Calculated properties

We ran HSE12s on UPS (space group P4/nmm, tetragonal) and found that its computed band gap is 0.0 eV. As measured, it has a band gap of 0 eV (a metal, no gap). When Nb2B3 (space group Cmcm) is calculated with DFT-PBEsol, the mass per unit volume is 7.305 g cm⁻³, the average distance from each atom to its closest neighbor is 2.041 Å, the lattice parameter along the a axis is 3.280 Å, the lattice constant b is 19.42 Å, the unit-cell parameter c is 3.115 Å and the average nearest-neighbor distance around Nb (CN = 7) is 2.413 Å.